Calculated properties

Cu3PS4 in P-43m
functional: DFT (PBEsol)
volume: 17 Å³ per atom
experiment: Cu3PS4 (Pmn21): volume 17.52 Å³/atom (diffraction)

intermetallic TiRu₄In in F4̄3m
functional: r2SCAN meta-GGA
Poisson's ratio (Hill average): 0.389
longitudinal speed of sound in a polycrystal: 5.450 km/s
transverse speed of sound in a polycrystal: 2.328 km/s
elastic Debye temperature: 313.6 K

1T-Te₂Ti
functional: vdW-DF3-opt1
bulk modulus: 38 GPa
experiment: bulk modulus 28.6 GPa (1T, CdI2-type trigonal, powder, high-pressure synchrotron XRD)

As₂Ga₅P₂Sb in R3m
functional: GFN1-xTB (tight binding)
remark: without LO-TO splitting
highest zone-center phonon frequency: 331 cm⁻¹

Nb4CO2N in P4/mmm
functional: DFT (PBEsol)
formation energy: -1.2 eV per atom

tungsten molybdenum silicide (W₃MoSi₂) in Fmm2
functional: r2SCAN meta-GGA
volume: 14 Å³ per atom

CoNiAl6 in P-6m2
functional: DFT (PBEsol)
density of states within about 0.2 eV of the Fermi level: 0.344 states/eV per atom

CdPb7Te8 in R3m, on the lattice of CdHg7Te8
functional: r2SCAN meta-GGA
mean distance to the nearest neighbour: 2.893 Å
mean distance from the Pb site to its 4 nearest neighbours: 2.916 Å

cesium lithium uranium oxide (Cs₂Li₄UO₆) in P3̄m1
functional: HSE06 hybrid DFT
calculated smallest direct gap: 4.194 eV

cerium ruthenium arsenide (CeRu₂As₂) in I4/mmm
functional: DFT (PBEsol)
net magnetic moment: 0.1 μB per atom
experiment: saturation moment per atom 0.234 μB (powder, in a saturating field, along c, 2 K, high-field magnetisation along the easy axis)

iron silicide (Fe₆Si) in R3̄m, external pressure of 2.5 GPa
functional: PBEsol+DMFT
calculated band gap: 0.0 eV

In3Al3P2Sb3As in P1, on the lattice of In3Ga3P2Sb3As
functional: HSE06 hybrid DFT
calculated band gap: 1.1 eV

NpP in Fm-3m
functional: DFT (PBEsol)
density of states within about 0.2 eV of the Fermi level: 3.303 states/eV per atom
mean Fermi velocity: 0.915 10⁵ m/s
spin polarisation near the Fermi level: 87.33 %
shear modulus (Hill average): 34.78 GPa
Young's modulus (Hill average): 93.67 GPa
elastic constant C11: 277.9 GPa

V2MnAl in P42/mmc, on the lattice of V2MoAl
functional: LAK
density of states within about 0.2 eV of the Fermi level: 0.587 states/eV per atom

intermetallic AuLi₂ in Immm
functional: PET-OMat-S (machine-learned potential)
shear modulus (Hill average): 17.10 GPa
Young's modulus (Hill average): 45.47 GPa
Poisson's ratio (Hill average): 0.330
longitudinal speed of sound in a polycrystal: 2.979 km/s
transverse speed of sound in a polycrystal: 1.502 km/s
elastic Debye temperature: 201.6 K

Ru2Ge in P-62m
functional: MACE-MPA-0 (machine-learned potential)
remark: without LO-TO splitting
highest zone-center phonon frequency: 302 cm⁻¹

Fe6GaAl in P4/mmm
functional: DFT (PBEsol)
formation energy: -0.2 eV per atom

titanium nickel silicide (Ti₂Ni₃Si₄) in P3̄m1
functional: OFR2
density of states within about 0.2 eV of the Fermi level: 0.412 states/eV per atom

Cl₂H₄MnO₂ in C2/m, -1.5% [001] uniaxial strain
functional: DFT (PBEsol)
remark: not the ground state
net magnetic moment: 0.6 μB per atom

intermetallic Ni₂CuIn₅ in Imm2, external pressure of 4 GPa
functional: HSE06 hybrid DFT
volume: 19 Å³ per atom

HNbSSe in R3m, [112̄0] axis strained by -4.5%, remaining dimensions unchanged
functional: TM
hole mass (harmonic mean over directions): 0.727 m_e

intermetallic TaNb₆Co₆ in R3̄m, under biaxial strain of +1.5% in the (101̄0) plane, other dimensions fixed
functional: DFT (PBEsol)
density of states within about 0.4 eV of the Fermi level: 1.120 states/eV per atom
energy relative to the unstrained cell: 9.648 meV/atom
mean in-plane stress, positive in tension: 7.697 GPa

Hg3Zn2Se5 in Cm
functional: r2SCAN meta-GGA
volume: 27 Å³ per atom

UPtIn in P-62m, +1.5% biaxial strain in the (10-10) plane
functional: r2SCAN meta-GGA
calculated band gap: 0.0 eV